* Cu₂PtNi (I4/mmm, #139): PBE volume per atom 13 A^3/atom
* Ta (Im-3m, #229), (001)-plane biaxial strain: -0.75%: optB88-vdW volume per atom 18 A^3/atom; vs measured: unstrained Ta (Im-3m): volume = 18.06 Å³/atom (diffraction)
* delta-CuTi (P4/mmm, #123): r2SCAN volume per atom 14 A^3/atom; vs measured: volume = 14.08 Å³/atom (diffraction)
* B2 TiRu (Pm-3m), +1% biaxial strain in the (001) plane: PBE+rVV10L volume per atom 15 A^3/atom; vs measured: unstrained TiRu (Pm-3m): volume = 14.47 Å³/atom (diffraction)